Na3LiO4 (space group No. 187) / r2SCAN / density 2.57 g/cm³ / cohesive energy 3.27 eV/atom
MgLiRbI4 (space group No. 82) / the RPA on the volume (on PBEsol's orbitals) / volume by the RPA 41.24 Å³ per atom
OsSmLi (space group No. 129), no spin / r2SCAN / energy of formation 0.15 eV per atom
NbRu2Zn (space group P4/mmm) / r2SCAN / calculated band gap 0.00 eV
LuTaO4 (space group P21212) / HSE06 / energy of formation -3.27 eV per atom
Tl2C6S (space group No. 166) / r2SCAN+rVV10 / bulk modulus 64 GPa
Yb3Pt4 (space group R-3) / r2SCAN / largest atomic moment 0.50 μB / magnetisation 0.13 T / size of the spin polarisation at Fermi level 88 % / lead of parallel spins over the best other order 2 meV per magnetic atom [experiment: ordered moment = 0.81 μB (for Yb, unsaturated, as the Néel temperature is 2.4 K, at 1.4 K, by neutron diffraction, on a powder)]
KAuO (space group I4/mmm) / PBE / density 6.11 g/cm³ / energy above competing phases -70 meV/atom / cohesive energy 3.22 eV/atom